{"formula": "Sr2AgIn3", "sg": "P3m1", "xc": "r²SCAN, from the optical spectrum", "Drude plasma energy ħω_p [eV]": 3.78}
{"formula": "ScNiAl2", "sg": "Cmcm", "xc": "DFT (r2SCAN)", "lowest principal value of ρe-ph at 300 K from r2SCAN with any correction for spin-orbit interaction [μΩ-cm]": 11.49}
{"formula": "K2CdGeTe4", "sg": "I-42m", "xc": "r²SCAN+rVV10", "formation energy per atom [eV/atom]": -0.7}
{"formula": "Ag2CdSiS4", "sg": "I-42m", "xc": "r²SCANh", "high-frequency dielectric constant": 5.48, "wavenumber of the lowest optical phonon at the Γ point [cm-1]": 38, "highest zone-centre vibrational frequency including the LO shift [cm-1]": 543}
{"formula": "wurtzite-derived Mg2SbN3", "sg": "Cmc21", "xc": "hybrid DFT (HSE06)", "a-axis lattice thermal conductivity at 300 K (BTE, HSE06) [W/(m K)]": 38.11, "lattice thermal conductivity along the b axis at 300 K from the Boltzmann transport equation with HSE06 [W/(m K)]": 38.92, "c-axis lattice thermal conductivity at 300 K from the Boltzmann transport equation with HSE06 [W/(m K)]": 48.22, "phonon mean free path at 50% cumulative lattice thermal conductivity at 300 K (BTE, HSE06) [nm]": 296.9, "isotopically pure mean κL at 300 K (HSE06, BTE) [W/(m K)]": 43.22, "relative contribution of four-phonon processes to the scattering of heat-carrying modes at 300 K, from the Boltzmann transport equation with HSE06 [%]": 2.2}
{"formula": "KSbO3 (potassium metaantimonate)", "sg": "R-3", "xc": "DFT (r2SCAN)", "electronic contribution to the dielectric constant from r2SCAN": 3.02}
{"formula": "CaNd6Se8", "sg": "Fm-3m", "xc": "DFT (r2SCAN)", "formation energy per atom [eV/atom]": -2.2}
{"formula": "BaC4O4", "sg": "I4/mcm", "xc": "hybrid DFT (HSE06)", "calculated VBM–CBM gap [eV]": 4.1}
{"formula": "Ruddlesden-Popper Sr2TiO4", "sg": "I4/mmm", "xc": "Boltzmann equation in r²SCAN", "proportion of the phonon thermal conductivity due to interband tunnelling at 300 K in r2SCAN [%]": 8.27, "lattice thermal conductivity anisotropy ratio κ_max/κ_min at 300 K (BTE, r2SCAN)": 1.31, "lattice thermal conductivity along the least conductive direction at 300 K (BTE, r2SCAN) [W/(m K)]": 4.99, "average frequency-normalised phonon broadening at 300 K at the r2SCAN level [%]": 3.6, "directionally averaged lattice thermal conductivity κL at 300 K from the r2SCAN phonon BTE [W/(m K)]": 6.03, "experimental value": "Sr2TiO4 (I4/mmm): thermal conductivity 2.9 W/(m K) (film, 200 nm, along c, 295 K, time-domain thermoreflectance)"}
{"formula": "AlAs (aluminium arsenide)", "xc": "TASK", "calculated VBM–CBM gap [eV]": 2.5, "experimental value": "band gap 2.17 eV (300 K)"}
{"formula": "Zr4Pt2N", "sg": "Fd-3m", "case": "(210) surface", "xc": "r²SCAN+rVV10", "specific surface energy [J/m²]": 2.5}
{"formula": "chalcopyrite cadmium germanium diarsenide", "xc": "HSE06+D3", "calculated Eg^dir [eV]": 0.71, "calculated band gap with SOC [eV]": 0.65, "ρ_calc [g/cm^3]": 5.74, "formation energy with respect to competing phases [meV atom⁻¹]": -11, "experimental value": "band gap 0.53 eV, density 5.6 g/cm³ (chalcopyrite, pycnometric)"}
{"formula": "Sc6SiS5", "sg": "C2/m", "xc": "phonons alone in r²SCAN, at 300 K", "r2SCAN electron mean free path at 300 K, including any spin-orbit correction [nm]": 6.1, "ρph(300 K) [μΩ-cm]": 23.94}
{"formula": "Cu2HgSnTe2Se2", "sg": "C2", "case": "(100) surface", "xc": "r²SCAN+rVV10", "specific surface energy [J/m²]": 0.4}
{"formula": "Li3MoO4", "sg": "P-1", "xc": "DFT (r2SCAN)", "V/N [Å³/atom]": 9}
{"formula": "Sr2CdAs2", "sg": "Cmc21", "xc": "QSGW with the vertex", "Eg (QSGW with vertex corrections) [eV]": 1.46, "lowest direct QP bandgap (QSGW incl. vertex correction) [eV]": 1.46}